First-principles data

Crystal	Space group	experiment	Theory	Atomic volume [Å^3/atom]
Li10N3Br	P-6m2	-	HSE06	13
Sn2NbS2	R3m	-	r2SCAN	22
orthorhombic Cs2HfO3	Cmcm	-	r²SCAN+rVV10	21
rhombohedral Zr4InC3	R-3m	-	r2SCAN	16
tetragonal RaGaBO4	I-4	-	r2SCAN	15
KGaSbH	P3m1	-	HSE06	25
CsSb	I41/a	CsSb (P212121): volume = 46.16 Å³/atom (diffraction)	r²SCAN+rVV10	45
monoclinic Cs2AlBS4	P2/c	-	r²SCAN+rVV10	28
orthorhombic LiCuGeS3	Cmc2_1	-	r2SCAN	19
orthorhombic GaAlBr2Cl2	Fmm2	-	r²SCAN+D4	30
trigonal MgAl2As2Te2	P-3m1	-	r²SCAN+rVV10	26
cubic YThH6	Pm-3	-	r2SCAN	10
orthorhombic tellurium dioxide	Fdd2	TeO2 (P41212): volume = 14.66 Å³/atom (diffraction)	r²SCAN+rVV10	15
orthorhombic ordered Ga0.5Al0.5Cl2	Pnna	-	r²SCAN+D4	27
monoclinic Cs2NaPS4	C2	-	r²SCAN+rVV10	32
CaMg2I3Br3	P31m	-	optB88-vdW	33
orthorhombic hydrogen bromide	Cmc2_1	HBr (Fm-3m): volume = 23.89 Å³/atom (diffraction)	HSE06	30
cubic TbPd2In	Fm-3m	-	r2SCAN	19
rhombohedral Hf2SnN3	R-3m	-	r²SCAN+rVV10	14
monoclinic Rh3Pt4Cu2	C2/m	-	r²SCAN+rVV10	14
orthorhombic bromine trifluoride	P2_12_12_1	BrF3 (Cmc21): volume = 16.07 Å³/atom (diffraction)	r²SCAN+rVV10	16
cubic Sc2TcPt	Fm-3m	-	PBEsol	16
tetragonal DyBi2O4Br	P4/mmm	volume = 17.17 Å³/atom (diffraction)	r2SCAN	17
monoclinic Ca2La4Ge2I7	C2/m	-	r²SCAN+rVV10	38